Computed values

lead silicide (PbSi7) (Pm) by DFT (r2SCAN) => atomic volume 22 Å³ per atom
Ru2Ni2CuAl5 (P2/m), +2.4% uniaxial strain along [001] by DFT (PBEsol) => atomic volume 13 Å³ per atom
tetragonal BaTiO3 by PW91 => atomic volume 13 Å³ per atom; vs measured: volume 12.86 Å³/atom (diffraction)
ζ′-Au5Sn by DFT (PBEsol) => atomic volume 18 Å³ per atom; vs measured: volume 17.88 Å³/atom (diffraction)
tantalum niobium tungsten carbide (Ta2NbW2C5) (R-3m), at 5 GPa by DFT (PBEsol) => atomic volume 11 Å³ per atom
AsCuS2 (P3m1) by PET-OMAD-S (machine-learned potential) => atomic volume 18 Å³ per atom
sphalerite-type CdTe by DFT (r2SCAN) => atomic volume 35 Å³ per atom; vs measured: volume 34.01 Å³/atom (diffraction)
O2-LiCoO2 (P63mc), -2.25% biaxial strain in the (0001) plane by MACE-MPA-0 (machine-learned potential) => atomic volume 8 Å³ per atom; vs measured: unstrained LiCoO2 (R-3m): volume 8.04 Å³/atom (298 K, diffraction)
ordered In0.375Ga0.625N (Pm), +1.5% biaxial strain in the (001) plane by DFT (PBEsol) => atomic volume 13 Å³ per atom
TiGeO4 (Cmmm), at 5 GPa by CHGNet 0.3.0 (machine-learned potential) => atomic volume 10 Å³ per atom
HgZnS2 (P63mc), +1.5% uniaxial strain along [1-100] by Stillinger-Weber (force field) => atomic volume 22 Å³ per atom
ordered In0.5Al0.5P (P3m1) by DFT (PBEsol) => atomic volume 23 Å³ per atom